SevenNet-0 (machine-learned potential) gives HfO2 (space group Pbca) ((001) biaxial strain, ε = +1.6%) an average volume per atom of 12 A^3/atom. Experiment gives unstrained HfO2 (Pbca) a volume of 11.04 Å³/atom (diffraction).

GGA-PBE predicts that BaSrTi2O6 (space group Fm-3m) (uniaxial [110] strain of -1%) has an average volume per atom of 13 A^3/atom.

CHGNet 0.3.0 (machine-learned potential) gives rock-salt BN an average volume per atom of 6 A^3/atom. As measured, BN (F-43m) has a volume of 5.91 Å³/atom (diffraction).

r2SCAN+D3(BJ) predicts that B1 AgCl (under 2 GPa) has an average volume per atom of 20 A^3/atom. Experimentally, AgCl (Fm-3m) at ambient pressure has a volume of 21.33 Å³/atom (diffraction).

SevenNet-0 (machine-learned potential) gives CoNi2Sn6 (space group I4/mmm) an average volume per atom of 21 A^3/atom.

CHGNet 0.3.0+D3(BJ) (machine-learned potential) predicts that W2Mo2S5Se3 (space group P3m1) ((0001) biaxial strain, ε = +3%) has an average volume per atom of 19 A^3/atom.

GGA-PBEsol predicts that In3GaAl2N6 (space group P3m1) (P3m1 order with 12% unlike pairs) has an average volume per atom of 13 A^3/atom.

MS2 gives bcc In (uniaxial [111] strain of +1%) an average volume per atom of 26 A^3/atom. As measured, unstrained In (I4/mmm) has a volume of 25.49 Å³/atom (diffraction).

PET-MAD-S 1.6 (machine-learned potential) gives WMoAgAl5 (space group P4/mmm) ((100) biaxial strain, ε = +3.6%) an average volume per atom of 16 A^3/atom.

r²SCAN predicts that K2AgI3 (space group P-3m1) has an average volume per atom of 38 A^3/atom. Experiment gives K2AgI3 (Pnma) a volume of 38.52 Å³/atom (diffraction).

GGA-PBEsol gives GaAlN2 (space group Pmn21) an average volume per atom of 11 A^3/atom.

LDA predicts that Rb5AgTe3 (space group P-62m) (at 4 GPa) has an average volume per atom of 34 A^3/atom.

GGA-PBEsol predicts that MgHgS2 (space group P-4m2) has an average volume per atom of 24 A^3/atom.

WC predicts that Hf3SnO8 (space group P2/m) (under 3 GPa) has an average volume per atom of 12 A^3/atom.

GGA-PBE predicts that Bi4Se3 (space group R-3m) has an average volume per atom of 32 A^3/atom. When it is measured, the volume is 30.08 Å³/atom (diffraction).

SevenNet-l3i5+D3(BJ) (machine-learned potential) predicts that BaSrZrSnO6 (space group F-43m) (-1.2% biaxial strain in the (001) plane) has an average volume per atom of 14 A^3/atom.